First-principles data

| Crystal | Space group | Case | Theory | Remark | E_vac − E_CBM [eV] | measured |
|---|---|---|---|---|---|---|
| orthorhombic SnSi5 | Imm2, no. 44 | (010) surface plane, 11.9 Å film, hydrogen-capped | HSE06 hybrid DFT | - | 3.4 | - |
| WMoS4 | - | neutral W-on-Mo antisite defect (W_Mo) in a sheet, 36-atom cell | BLYP | - | 3.9 | - |
| massicot (PbO) | - | two-dimensional (2D) nanosheet, 1 layer | r2SCAN+D3(BJ) | - | 1.9 | - |
| orthorhombic InAlP2 | Pmn21, no. 31 | (100) surface plane, 4.0 Å film | GGA-PBE | - | 3.5 | - |
| rhombohedral Ga3AlP3As | R3m, no. 160 | (11-20) surface plane, 5.8 Å film | GGA-PBE | - | 4.9 | - |
| orthorhombic Ta2O5 | Cmmm, no. 65 | (110) surface plane, 14.9 Å film | HSE06@PBE | - | 3.5 | Ta2O5 (phase not stated): electron affinity = 3.3 eV |
| monoclinic GeSnO4 | P21/c, no. 14 | (001) surface plane, 5.1 Å film | r2SCAN+D3(BJ)-ATM | - | 6.1 | - |
| cuprite (Cu2O) | - | (111) surface plane, 12.2 Å film | HSE06 hybrid DFT | - | 3.8 | Cu2O (cuprite, Pn-3m): electron affinity = 3.2 eV |
| orthorhombic Ge5Si | Imm2, no. 44 | (010) surface plane, 18.2 Å film, hydrogen-capped | HSE03 | - | 3.7 | - |
| monoclinic Li2CO3 | - | (001) surface plane, 11.5 Å film | HSE06@PBE | - | 0.7 | - |
| InGa2P3 | P63mc | (10-10) surface, 3.4 Å film | GGA-PBEsol | - | 3.5 | - |
| monoclinic PtPdS4 | P2/m, no. 10 | two-dimensional (2D) nanosheet, 2 layers | PBE+D3(BJ) | - | 5.3 | - |
| rhombohedral GeSe | - | two-dimensional (2D) nanosheet, 2 layers | HSE06 hybrid DFT | doubtful | 4.4 | GeSe (Pnma): electron affinity = 4.27 eV (ionisation energy less the band gap) |
| AlBN2 | - | (11-20)-cut slab, about 7 Å thick (on the ordered crystal's own axes), with In for the outermost Al | optB88-vdW | - | 3.6 | - |
| hexagonal ZrSiC2 | P63mc, no. 186 | (10-10) surface plane, 8.5 Å film | GGA-PBEsol | - | 2.9 | - |
| monoclinic GaAlN2 | Cm, no. 8 | (010) surface plane, 6.3 Å film | r2SCAN meta-GGA | - | 3.4 | - |
| tetragonal ZnCdO2 | P4/mmm, no. 123 | (110) surface plane, 6.8 Å film | r2SCAN+D4 | - | 4.4 | - |
| orthorhombic InGaAlAs3 | Imm2, no. 44 | (010) surface plane, 10.3 Å film | r2SCAN meta-GGA | - | 4.2 | - |
| CuPt-ordered GaAlAs2 | - | (11-20) surface plane, 8.0 Å film | DFT-LDA | - | 4.3 | - |
| SnSb2Te4 | - | two-dimensional (2D) nanosheet | r2SCAN meta-GGA | - | 4.2 | - |
| InGaN2 | - | (11-20)-cut slab, about 8 Å thick (on the ordered crystal's own axes) | r2SCAN meta-GGA | - | 4.4 | - |
| monoclinic GaAl3As3Sb | Cm, no. 8 | (010) surface plane, 6.1 Å film | PBE+D3(BJ) | - | 4.9 | - |
| ilmenite NiTiO3 | - | (0001) surface plane, 18.4 Å film | PBEsol+U | - | 6.6 | - |
| TiGeO4 | Cmmm | (010) surface, 12.9 Å film | GGA-PBEsol | - | 6.4 | - |
| monoclinic Si2GeN4 | P21/m, no. 11 | (010) surface plane, 7.5 Å film | GGA-PBEsol | - | 5.1 | - |
| Al2NP | P3m1 | (11-20) surface, 3.5 Å film | GGA-PBE | - | 3.1 | - |
| marcasite-type RuAs2 | Pnnm | (010) surface, 15.4 Å film | r2SCAN meta-GGA | - | 4.9 | - |
| orthorhombic Ge2PBr | Pmn21, no. 31 | two-dimensional (2D) nanosheet, 2 layers | HSE06@PBE | - | 4.1 | - |
| Cs2O | R-3m | (11-20) surface, 10.7 Å film | PBE+D3(BJ) | - | 1.6 | Cs2O (R-3m): electron affinity = 0.6 eV |
| alpha-CsCl | Pm-3m | (110) surface, 14.1 Å film | RPBE | - | 0.8 | - |
| wolframite-type InNbO4 | - | (001) surface plane, 5.2 Å film | GGA-PBE | - | 4.4 | - |
| monoclinic Ir2SbAsS2 | P21, no. 4 | (001) surface plane, 17.7 Å film | GGA-PBE | - | 4.5 | - |